Simulation summary

Task: estimate the DFT (LDA) result for Ge3O4 (P21/c, #14) (+1.5% uniaxial strain along [001]).
Answer: computed min. direct gap 2.597 eV

Task: estimate the DFT (PBEsol) result for Na2TeBr4I2 (C2/m, #12).
Answer: formation enthalpy -0.96 eV per atom

Task: estimate the DFT (PBEsol) result for TiRu7 (P-6m2, #187).
Answer: lowest zone-centre optic mode frequency (negative when imaginary) -77.21 cm^-1

Task: estimate the MACE-MPA-0 (machine-learned potential) result for BaNb2O6 (Pbam, #55).
Answer: volume 14.6 Å3/atom
Experiment gives BaNb2O6 (P21/c) a volume of 13.86 Å³/atom (diffraction).

Q: What does rVV10 give for GeSb4Se7 (P-3m1, #164) (+4.5% shear strain between [1-100] and [0001]) (remark: without LO-TO splitting)?
A: The maximum zone-center phonon frequency (no LO-TO splitting) is 195 cm^-1.

Q: What does HSEsol give for PdCo8 (I4/mmm) (+2% biaxial strain in the (001) plane)?
A: The computed Eg is 0.00 eV.

Task: estimate the SevenNet-0 (machine-learned potential) result for GdRhH6 (R-3m, #166) (remark: without LO-TO splitting).
Answer: maximum zone-center phonon frequency (no LO-TO splitting) 1720 cm^-1

Task: estimate the DFT (r2SCAN) result for LaFe2Ge2 (I4/mmm, #139) (-0.8% uniaxial strain along [100]).
Answer: lowest zone-centre optic mode frequency (negative when imaginary) 108.1 cm^-1

Task: estimate the DFT (r2SCAN) result for Cu2ZnSnO4 (C2/m).
Answer: volume 12.4 Å3/atom

Task: estimate the DFT (PBEsol) result for VB4 (Immm, #71).
Answer: formation enthalpy -0.34 eV per atom

Q: What does TASK give for HfZr2S2Se4 (P3m1, #156) (+1.5% biaxial strain in the (0001) plane)?
A: The computed Eg is 1.30 eV.

Q: What does r²SCAN+D3(BJ) give for YZrCu (P4/nmm, #129)?
A: The volume is 22.2 Å3/atom.

Task: estimate the hybrid DFT (HSE06) result for Cs2AgAuTiS4 (C222, #21) (at 0.5 GPa).
Answer: computed min. direct gap 2.831 eV

Q: What does DFT (PBEsol) give for BaSb2O6 (P4/mmm, #123) (+2% biaxial strain in the (001) plane)?
A: The lowest zone-centre optic mode frequency (negative when imaginary) is 98.77 cm^-1.

Task: estimate the DFT (r2SCAN) result for delta-Ni2Al3 (P-3m1).
Answer: volume 13.5 Å3/atom

Q: What does hybrid DFT (HSE06) give for EuC2 (I4/mmm, #139)?
A: The largest single-site spin moment (m_max) is 6.808 μB.